r2SCAN+U run on FePO4 in Cc finished: calculated band gap = 3.12 eV
GW (G0W0 from r2SCAN) run on rock salt CaS in Fm-3m, start: r²SCAN finished: calculated band gap = 4.42 eV [lab value: band gap = 4.4 eV (indirect)]
r2SCAN run on Na3AlB2O6 in P-1 finished: density = 2.96 g/cm³, energy above competing phases = 37 meV/atom, cohesive energy = 5.55 eV/atom
r2SCAN+rVV10 run on ZrPH in P-6m2 finished: net moment = 0.00 μB per atom
r2SCANh run on K2SnC2O6 in R-3m finished: net moment = 0.00 μB per atom
r2SCAN+rVV10 run on Fe2S in Cmcm finished: volume = 15.6 Å³ per atom
r2SCAN run on AgAsSe2 in P2_1/c finished: energy of formation = -0.11 eV per atom [lab value: AgAsSe2 (phase not stated): formation enthalpy = -54.4 kJ/mol, or -0.141 eV/atom (298 K, EMF)]
r2SCAN+U run on Mn5LiO6 in P-1 finished: net moment = 0.00 μB per atom
DD-RSH-CAM with spin-orbit coupling run on bismuthinite (Bi2S3) in Pnma finished: calculated band gap = 1.49 eV [lab value: band gap = 1.3 eV (orthorhombic)]
RPBE against the same mixture run on Mg2Ru5Sn3 in C2/m, compare: mixture finished: energy in RPBE above the mixture of its competing phases = 29 meV per atom
r2SCAN+rVV10 run on TaRb2CsTe5 in P2_1 finished: energy of formation = -0.87 eV per atom
r2SCAN run on Pt4NaSi4 in I422 finished: volume = 17.7 Å³ per atom
PBE run on VMnCuO4 in Cmcm finished: volume = 11.6 Å³ per atom [lab value: volume = 11.67 Å³/atom (293 K, diffraction)]
r2SCAN run on FeAgS2 in R3m finished: calculated band gap = 0.32 eV [lab value: FeAgS2 (I-42d): band gap = 0.88 eV (nanostructure, optical measurements on nanowire ensembles)]
r2SCAN run on AgKTe in P4/nmm finished: energy of formation = -0.75 eV per atom
r2SCAN run on KEr2CuSe4 in Cmcm (remark: 4f moments left out) finished: net moment = 0.00 μB per atom
DD-RSH-CAM with spin-orbit coupling run on K2BaSrAs2 in Pmc21 finished: calculated band gap = 2.12 eV
r2SCAN+U run on Fe2Ca3O5 in C2 finished: calculated least direct gap = 2.85 eV
r2SCAN run on YbCdGe in P-62m finished: energy of formation = -0.60 eV per atom
r2SCAN run on CaLiF3 in Pnma finished: energy of formation = -3.78 eV per atom
r2SCAN run on NpTe in Fm-3m finished: bulk modulus = 60 GPa [lab value: bulk modulus = 62 GPa]
PBE run on Ti3SnV2S4 in P-6m2 finished: density = 5.28 g/cm³, energy above competing phases = 70 meV/atom, cohesive energy = 5.24 eV/atom, states at Fermi level = 0.58 per eV per atom
HSE06 run on NaP2N4H in P1 finished: net moment = 0.00 μB per atom
r2SCAN run on Mn3TeO6 in P2_1/c finished: volume = 11.2 Å³ per atom [lab value: Mn3TeO6 (R-3): volume = 12.11 Å³/atom (293 K, diffraction)]